Calculated properties

SnF4 [I4/mmm], +1.6% biaxial strain in the (001) plane, other dimensions held by r2SCAN+D3(BJ) (remark: doubtful) → shortest F–neighbor distance in the first coordination shell 1.895 angstrom
rhombohedral Ga3AlSb4 [R3m], under uniaxial strain of -2% in the [0001] direction by PBE → calculated band gap 0.00 eV
NiAs-type TiAs by PBEsol (remark: without LO-TO splitting) → highest phonon wavenumber at q = 0 (without LO–TO splitting) 284 1/cm
rhombohedral Zr3CN [R3c] by PET-OMAD-S (machine-learned potential) (remark: without LO-TO splitting) → highest phonon wavenumber at q = 0 (without LO–TO splitting) 575 1/cm
GeSb2Se4, sheet by LDA (remark: doubtful) → ionization potential 4.99 eV
GeAsSe, isolated sheet by revPBE → ionization potential 5.57 eV
Bi2SSeTe, isolated sheet, biaxial in-plane strain ε = +1.5% by PBE → calculated smallest direct gap 1.378 eV
monoclinic WTi3O8 [P2/m], at p = 2.5 GPa by TPSS → DOS near E_F (about ±0.4 eV) 0.387 states/eV per atom
rhombohedral Ga5P2As3 [R3m] by PBE → harmonic average of the effective mass of holes over crystal directions 0.102 m0
orthorhombic Zr3SnO8 [Immm] by PBEsol → ε_s 31.1
monoclinic Na2ZnO2 [P2_1/c] by PBE → V/N 13.6 Å3/atom
β-GaN by PBEsol+D3(BJ) → V/N 11.3 Å3/atom [lab value: GaN (P63mc): volume = 11.52 Å³/atom (diffraction)]
monoclinic Ca3Co3Cu5Sn4 [Cc] by PBE → max. atomic spin moment m_s 0.960 Bohr magnetons
TiWO5 [Pmm2], -0.8% uniaxial strain along [010] by PBE → V/N 13.4 Å3/atom
trigonal GaAl5P3As3 [P3m1] by r2SCAN → electron effective mass 0.36 m0
rhombohedral ZnAl [R-3m], +2% equibiaxial strain in (0001) by PBE → lowest optical phonon frequency at Γ (imaginary shown as negative) 124.2 1/cm
monoclinic Nb4SiCN2 [C2/m], +4.5% equibiaxial strain in (001) by PBE → V/N 14.3 Å3/atom
hexagonal LiGaO2 [P6_3/mmc] by LDA → V/N 10.5 Å3/atom [lab value: LiGaO2 (Pna21): volume = 10.75 Å³/atom (diffraction)]
tetragonal CsRbSn2Cl6 [P4/mmm] by PET-OMat-S (machine-learned potential) → V/N 35.5 Å3/atom
tetragonal PbSi2 [I4/mmm], in the SnSi2 lattice by PBEsol → calculated band gap 0.00 eV
rhombohedral GeGa2S4 [R-3m], at p = 8 GPa by LDA → DOS near E_F (about ±0.2 eV) 0.172 states/eV per atom
AlB5N6 [R32], -0.8% uniaxial strain along [11-20] by GFN1-xTB (tight binding) (remark: doubtful: it relaxed to a cell whose proportions differ from the given one's by over 8%) → electron effective mass 1.17 m0
rhombohedral Cs2LiInCl6 [R-3m] by r2SCAN → calculated band gap 3.98 eV
trigonal Hf5NbN6 [P-3m1], +0.5% equibiaxial strain in (0001) by PBE → DOS near E_F (about ±0.4 eV) 0.327 states/eV per atom, energy relative to the unstrained structure 0.764 meV per atom, average in-plane stress (tensile positive) 2.324 GPa
Gd2SmRh9 [R-3m] by PBE+U → V/N 17.8 Å3/atom
orthorhombic Hf2TiNbN4 [Pmn2_1], -2% equibiaxial strain in (001) by PBE → cell length a 3.001 angstrom, lattice parameter b 10.60 angstrom, c lattice constant 5.356 angstrom, crystal density 10.79 g/cm^3, average nearest-neighbor distance 2.173 angstrom, shortest Ti–neighbor distance in the first coordination shell 2.143 angstrom
monoclinic LuSc5Ta2O14 [C2], +3.6% equibiaxial strain in (001) by PBEsol → cell length a 10.37 angstrom, lattice parameter b 7.396 angstrom, c lattice constant 6.987 angstrom, crystal density 6.110 g/cm^3, average nearest-neighbor distance 2.029 angstrom, shortest O–neighbor distance in the first coordination shell 1.913 angstrom
rutile GeO2 [P4_2/mnm], +1% equibiaxial strain in (001) by PBE (remark: doubtful) → ε_s 16.5 [lab value: unstrained GeO2 (P42/mnm): static permittivity = 14.5 (single crystal, in the basal plane, infrared reflectance)]
NiPtAgAl [F-43m] by PBEsol → DOS near E_F (about ±0.2 eV) 0.510 states/eV per atom, Fermi velocity averaged over the Fermi surface 5.870 10⁵ m/s
hexagonal TaSnS2Te2 [P-6m2] by rev-vdW-DF2 → DOS near E_F (about ±0.2 eV) 0.563 states/eV per atom
trigonal NbSi4C3Ge2 [P3m1], at p = 6 GPa by GFN1-xTB (tight binding) → V/N 13.4 Å3/atom
trigonal In2AlSb2As [P3m1], -1.2% equibiaxial strain in (0001) by r2SCAN (remark: without LO-TO splitting) → highest phonon wavenumber at q = 0 (without LO–TO splitting) 351 1/cm